Calculated properties

We ran r2SCAN+rVV10 on γ-TeO2 (No. 19) (-1.2% uniaxial strain along [100]) and found that its cell volume per atom is 15 Å3/atom. In the lab, unstrained TeO2 (P212121) shows a volume of 15.23 Å³/atom (diffraction).

When In4NAs3 (No. 38) is calculated with PET-OMAD-S (machine-learned potential), the cell volume per atom is 25 Å3/atom.

When W2SiP (No. 99) is calculated with PET-OMat-S (machine-learned potential) (remark: without LO-TO splitting), the ω_max(Γ) is 371 1/cm.

We ran TM on ordered AuCd0.5Zn1.5Al0.5Ga0.5S4 (No. 1) (remark: doubtful: it includes the strain energy of another functional's geometry) and found that its formation energy per atom is -0.6 eV atom⁻¹.

We ran PET-OMat-S (machine-learned potential) on V3ZnCu (No. 107) (remark: without LO-TO splitting) and found that its ω_max(Γ) is 299 1/cm.

We ran PBEsol on SrZrP2O8 (No. 12) and found that its lowest optical phonon frequency at Γ (imaginary shown as negative) is -41.50 1/cm, its mean clamped-ion dielectric constant is 3.111 and its n∞ (orientational average) is 1.764.

When GeCl2 (No. 62) is calculated with evGW@r2SCAN, the computed band gap is 3.8 eV.

We ran r2SCAN on TiFe4Au (No. 216) (remark: doubtful) and found that its cell volume per atom is 13 Å3/atom.

We ran TM on ordered In0.25Al0.5Ga0.25As0.25Sb0.75 (No. 6) and found that its computed band gap is 0.3 eV.

When VCr (No. 221) is calculated with LDA, the bulk modulus B is 255 GPa.

We ran r2SCAN+D3(BJ) on LiO8 (Cm) and found that its computed band gap is 0.0 eV.

We ran MACE-MPA-0 (machine-learned potential) on Hf2Co (No. 140) (remark: without LO-TO splitting) and found that its ω_max(Γ) is 197 1/cm.

We ran PET-OMat-S (machine-learned potential) on MgIr2Sn2 (No. 164) and found that its lowest optical phonon frequency at Γ (imaginary shown as negative) is 72.83 1/cm.

When Pb2CdI6 (No. 162) (-1.5% biaxial strain in the (0001) plane) is calculated with r2SCAN+D3(BJ) (remark: without LO-TO splitting), the ω_max(Γ) is 125 1/cm.

When Sc2IrCu (Immm) is calculated with HSE06, the cell volume per atom is 17 Å3/atom.

When Ti3Nb3Si4 (Amm2) is calculated with PET-OMAD-S (machine-learned potential) (remark: without LO-TO splitting), the ω_max(Γ) is 465 1/cm.